DFT results

Within PET-MAD-S 1.6 (machine-learned potential), Ga5AlP3Sb3 (No. 156) is found to have a K_0 of 62 GPa.
When unstrained InP (F-43m) is measured, the volume is 25.03 Å³/atom (diffraction). Within GFN1-xTB (tight binding), WZ indium monophosphide (-0.75% [1-100] uniaxial strain) is found to have a volume per atom of 26.6 Å^3/atom.
Sn5Si2C (No. 156) was studied in HSE06, where its volume per atom equals 26.0 Å^3/atom.
BaSrLuAsO6 (No. 216) was studied in r²SCAN, where its min. optical phonon freq. at Γ (imag. as negative) equals 70.96 cm-1, its average electronic part of the relative permittivity equals 4.043, its direction-averaged n(0) equals 2.011 and its linear birefringence (e-ray index minus o-ray index) equals 0.000.
Within r²SCAN, NiNbP2 (No. 194) (at the lattice parameters of NiMoP2) is found to have a basal-plane ρ_e-ph at 300 K of 19.90 μΩ·cm, a phonon resistivity ρ_ph parallel to c at T = 300 K of 8.738 μΩ·cm, an EPC constant λ of 0.301 and an electron MFP at 300 K of 10.32 nm.
In experiments on Cu3SbS4 (I-42m), the band gap is 0.74 eV (famatinite, 298 K). famatinite Cu3SbS4 (No. 121) was studied in HISS (remark: doubtful), where its calculated bandgap equals 0.85 eV.
ordered Cd0.2Zn0.8Te (No. 160) was studied in TPSS, where its electron effective mass equals 0.09 m_e.
strontium gallate (No. 227) was studied in GGA-PBEsol, where its c44 equals 59.64 GPa and its isotropic Poisson ratio (VRH) equals 0.413.
BaSrZnSeO6 (No. 216) was studied in sX-LDA, where its volume per atom equals 11.4 Å^3/atom.
orthorhombic caesium lead bromide (-1.6% [010] uniaxial strain) was studied in r²SCAN, where its energy relative to the unstrained structure equals 0.594 meV per atom and its uniaxial stress (tension positive) equals -0.307 GPa.
Within GGA-PBEsol, Sn3Ge3SeSTe4 (No. 8) is found to have a K_0 of 40 GPa.
Within r2SCAN+rVV10, zinc(II) bromide (No. 164) is found to have a calculated smallest direct gap of 4.015 eV.
Ba3La4S9 (No. 146) was studied in AM05 (remark: doubtful: it includes the strain energy of another functional's geometry), where its ΔE_f equals -2.18 eV/atom.
ordered CuGaSe1.5Te0.5 (No. 5) was studied in rev-vdW-DF2, where its volume per atom equals 24.1 Å^3/atom.
ordered Mg0.25Cd0.25Zn0.5Se0.5S0.5 (No. 5) (biaxial ε_∥ = -2.25%, (001) plane) was studied in MACE-MPA-0 (machine-learned potential), where its min. optical phonon freq. at Γ (imag. as negative) equals 62.53 cm-1.
Within MS2, TaZn3 (P-6m2) (on the lattice of TaAu3) is found to have a N(E) within ~0.2 eV of E_F of 0.542 states/eV per atom and a mean magnitude of the group velocity on the Fermi surface of 5.116 10⁵ m/s.
Sr2ScPO6 (Fm-3m) was studied in GGA-PBEsol, where its electron effective mass equals 0.96 m_e.
Within GGA-PBEsol, YScSb2O8 (No. 119) is found to have an elastic Debye temperature θ_D of 419.3 K.
Within PET-MAD-S 1.6 (machine-learned potential), ordered Sn0.0625Ge0.75Si0.1875 (No. 156) (biaxial ε_∥ = +1.5%, (0001) plane) is found to have a min. optical phonon freq. at Γ (imag. as negative) of 29.90 cm-1.
NbNiAs (No. 189) (at the lattice parameters of MoNiAs) was studied in r²SCAN, where its N(E) within ~0.2 eV of E_F equals 0.525 states/eV per atom.
KNa2P (No. 225) was studied in TASK, where its calculated bandgap equals 3.42 eV.
Within HSE06+D3(BJ), TiF (R-3m) (at 1.5 GPa) (remark: without LO-TO splitting) is found to have a highest-frequency Γ mode without LO–TO splitting of 576 cm-1.
Within WC, SrMnGe (No. 129) (+2% [001] uniaxial strain) is found to have a net spin moment of 0.72 Bohr magnetons per atom.
Cu2CdSnSe2S2 (Fmm2) was studied in MACE-MPA-0 (machine-learned potential), where its ΔE_f equals -0.40 eV/atom.